TiNiGe2 (Pmn21) was studied in PET-OMat-S (machine-learned potential), where its mean atomic volume equals 15 A^3/atom.
Within PET-MAD-S 1.6 (machine-learned potential), Hg2SSe (P-4m2) (remark: without LO-TO splitting) is found to have an ω_max(Γ) of 217 cm-1.
Ga4AlP2As3 (R3m) was studied in DFT (LDA), where its lattice constant a equals 3.912 Å, its c-axis length equals 47.93 Å, its ρ_calc equals 4.649 g/cm³ and its mean distance to the closest neighbouring atom equals 2.378 Å.
MnFe (P4/mmm, #123) (biaxially strained by -1.5% in the (100) plane) was studied in MEAM (force field), where its lowest ω_opt(Γ) (< 0 if imaginary) equals 138.4 cm-1.
Within DFT (LDA), Fe3TlSe3 (P6_3/m, #176) (ferromagnetic (0001) sheets with alternating magnetization) is found to have a magnetization M of 0.0 μ_B/atom.
Within DFT-PBEsol, ordered Ge0.25Si0.75O2 (P3, #143) (remark: doubtful) is found to have a min. Ge–1NN distance of 1.722 Å and a longest Ge bond length in the first coordination shell of 1.740 Å.
In experiments on CO2 (Pa-3), the volume is 14.82 Å³/atom (150 K, diffraction). Within DFT-r2SCAN, CO2 (carbon dioxide) (P6_422, #181) is found to have a mean atomic volume of 8 A^3/atom.
CaYSbS (P4/mmm, #123) was studied in DFT-r2SCAN, where its heat of formation equals -1.8 eV per atom.
Within BLYP, RuPdNi2Ge4 (Pm, #6) (biaxially strained by +1.5% in the (001) plane) is found to have a mean atomic volume of 16 A^3/atom.
Within DFT-HSE06, ordered Hf0.25Ti0.75O2 (Cm, #8) (shear strain of +2.4% between the [001] and [010] directions) is found to have a calculated bandgap energy of 4.5 eV.
Within rev-vdW-DF2, WMoP2Br2 (P-6m2, #187) is found to have a lattice constant a of 3.227 Å, a c-axis length of 12.42 Å, a ρ_calc of 7.437 g/cm³, a mean distance to the closest neighbouring atom of 2.552 Å, a min. Mo–1NN distance of 2.644 Å and a longest Mo bond length in the first coordination shell of 2.644 Å.
As measured, LiInTe2 (tetragonal, I-42d) has a density of 4.87 g/cm³. LiInTe2 (lithium indium telluride) (Fd-3m, #227) was studied in DFT-PBEsol, where its ρ_calc equals 5.980 g/cm³, its mean distance to the closest neighbouring atom equals 2.967 Å and its lattice constant a equals 11.88 Å.
Within rev-vdW-DF2, NaGaTe2 (R3m, #160) is found to have a mean atomic volume of 32 A^3/atom.
Within MACE-MPA-0 (machine-learned potential), MgSnO2 (Ama2, #40) is found to have a mean atomic volume of 16 A^3/atom.
Within GFN1-xTB (tight binding), ordered Sn0.25Ge0.375Si0.375 (Cm, #8) (-2.4% uniaxial deformation along [100]) is found to have an energy difference ΔE with respect to the unstrained lattice of 4.422 meV/atom and a uniaxial stress (+ tensile, − compressive) of -2.259 GPa.
Ni2AuSn (Fm-3m, #225) was studied in AM05, where its calculated bandgap energy equals 0.0 eV.
Within DFT (LDA), LuWAs3 (R-3c, #167) is found to have an electronic density of states near the Fermi level (within about 0.2 eV) of 0.633 states/eV per atom.
Experiment gives Ge (Fd-3m) a volume of 22.64 Å³/atom (298 K, diffraction). Within DFT (LDA), 2H-germanium is found to have a mean atomic volume of 23 A^3/atom.
Within DFT-PBE, TiWCo6 (P-6m2, #187) is found to have a heat of formation of -0.2 eV per atom.
ordered Mg0.5Zn0.5O (P3m1, #156) (biaxially strained by +1.6% in the (0001) plane) was studied in r²SCAN+rVV10, where its directionally averaged hole effective mass (harmonic mean) equals 1.030 m_0, its energy difference ΔE with respect to the unstrained lattice equals 3.571 meV/atom and its mean in-plane stress (negative in compression) equals 2.941 GPa.
Zn2InVAs4 (I-4) was studied in PET-OMAD-S (machine-learned potential), where its mean atomic volume equals 23 A^3/atom.
Within DFT-PBE, MoNbN2 (P-6m2) (remark: doubtful: it includes the strain energy of another functional's geometry) is found to have a heat of formation of -0.6 eV per atom.
AgNiTi2F11 (C2/m, #12) was studied in DFT-r2SCAN, where its maximum local spin moment equals 1.790 μB.
Within HSE06@PBE, SrLaAlO4 (I4mm) is found to have a calculated min. direct gap of 5.213 eV.
Within SevenNet-l3i5+D3(BJ) (machine-learned potential), half-Heusler ScPdSb (biaxially strained by +2.25% in the (110) plane) is found to have a mean atomic volume of 21 A^3/atom.
Within DFT-HSE06, Au2BiScO4 (P-3m1, #164) (biaxially strained by +0.75% in the (0001) plane) is found to have a calculated min. direct gap of 2.999 eV.
W2Si3C5 (I-4m2, #119) was studied in DFT-PBEsol, where its mean atomic volume equals 11 A^3/atom.
Ca2TiCrO6 (P4/mmm) was studied in SCAN (remark: doubtful: it includes the strain energy of another functional's geometry), where its heat of formation equals -3.1 eV per atom.
Hf2Zr3TaN6 (P3m1, #156) (biaxially strained by -4.5% in the (0001) plane) was studied in DFT-PBE, where its electronic density of states near the Fermi level (within about 0.4 eV) equals 0.327 states/eV per atom, its energy difference ΔE with respect to the unstrained lattice equals 93.92 meV/atom and its mean in-plane stress (negative in compression) equals -30.29 GPa.
Within DFT-PBEsol, a two-dimensional (2D) nanosheet of MgSn5O6 is found to have a lattice constant a of 3.715 Å, a cell parameter along the b axis of 11.67 Å, a mean distance to the closest neighbouring atom of 2.134 Å and a thickness between the outermost atoms of 2.525 Å.
Within DFT-PBE, ScNi6Si6 (P6/mmm, #191) is found to have a heat of formation of -0.6 eV per atom.
Within PET-OMat-S (machine-learned potential), InGa2Sb3 (P3m1, #156) is found to have a heat of formation of -0.1 eV per atom.